Formula  Space group  System  Functional  Remark  Calculated minimum direct band gap [eV]  experiment
NaGaSi  P63/mmc  (11-20) surface, 6.1 Å film  HISS  doubtful: the gap is so narrow that the bands may be crossed or inverted  0.405  -
In2Al2AsSb3(010) surface  P1, No. 1  4.4 Å thick film  DFT (PBEsol)  -  1.404  -
K4ZnSb2  R-3m, No. 166  -  HISS+SOC  -  1.501  -
Mo4Se7S  R3m, No. 160  2D slab, 1L nanosheet  DFT-LDA  -  1.580  -
Hg3ZnSe4(100) surface  I-42m, No. 121  6.0 Å thick film  hybrid DFT (HSE06)  -  2.003  -
SrBeAsH(11-20) surface  P3m1, No. 156  5.9 Å thick film  hybrid DFT (HSE06)  -  2.174  -
CdI2-type hafnium(IV) selenide  -  2D slab, 4-layer stack  r2SCAN+D3(BJ)  -  1.766  bulk HfSe2 (1T, P-3m1): smallest direct gap 2.02 eV (reflectivity)
Mg2Cd3Se2Te3  Imm2, No. 44  -  HISS  -  2.225  -
Rb4OBr2(100) surface  I4/mmm, No. 139  10.8 Å thick film  HSE03  -  1.551  -
La3ScO6  Amm2  (010) surface, 18.7 Å film  hybrid DFT (HSE06)  -  4.059  -
BaCaAu2As2  P-3m1  (11-20) surface, 4.5 Å film  optB88-vdW  -  0.675  -
Ag3AuS2(010) surface  Ibam, No. 72  12.7 Å thick film  r2SCAN+D3(BJ)-ATM  -  1.735  -
cotunnite (PbCl2)  Pnma  (110) surface, 3.6 Å film  DFT (PBEsol)  -  3.460  PbCl2 (Pnma): band gap 4.86 eV (probably a direct gap, at an unstated temperature, from optical spectra, on microcrystals embedded in NaCl)
CdHg2ZnS4  P3m1  (11-20) surface, 10.1 Å film  hybrid DFT (HSE06)  -  1.991  -
HgC4N2H4Br2(100) surface  C2/m, No. 12  11.9 Å thick film  MS2  -  2.498  -
K3NbSe2Te2(110) surface  Fmm2, No. 42  8.1 Å thick film  hybrid DFT (HSE06)  -  2.312  -